With r2SCAN, we obtain for RhPt3Al [Cmcm] an energy of formation of -0.53 eV per atom. With r2SCAN, we obtain for ZrAu6In [Pmm2] an energy of formation of -0.31 eV per atom. With r2SCAN, we obtain for UAuGa [P63/mmc] an energy of formation of -0.47 eV per atom. Calculations on Li2CaP2O7 [R32] with r2SCAN yield an energy of formation of -2.69 eV per atom. Calculations on Pt2AgB2 [I4/mmm] with r2SCAN yield an energy of formation of -0.11 eV per atom. With r2SCAN, we obtain for Na4ScIn3Si8O24 [C2] an energy of formation of -2.77 eV per atom. With r2SCAN, we obtain for HfZrZn [I4mm] an energy of formation of -0.20 eV per atom. With r2SCAN, we obtain for ZrFeCo2 [R-3m] an energy of formation of -0.19 eV per atom. Calculations on ScAl2 [Cmmm] with r2SCAN yield an energy of formation of -0.46 eV per atom. Experimentally, ScAl2 (Fd-3m) has a formation enthalpy of -141.6 kJ/mol (reaction calorimetry). With r2SCAN, we obtain for Ag2PbRhF8 [P2/m] an energy of formation of -1.77 eV per atom. With r2SCAN, we obtain for PtGeSb [P21/c] an energy of formation of -0.46 eV per atom. With r2SCAN, we obtain for TbPO4 [P21/c] an energy of formation of -3.29 eV per atom. In the lab, TbPO4 (I41/amd) shows a formation enthalpy of -1969 kJ/mol (powder, 298.15 K, oxide-melt solution calorimetry).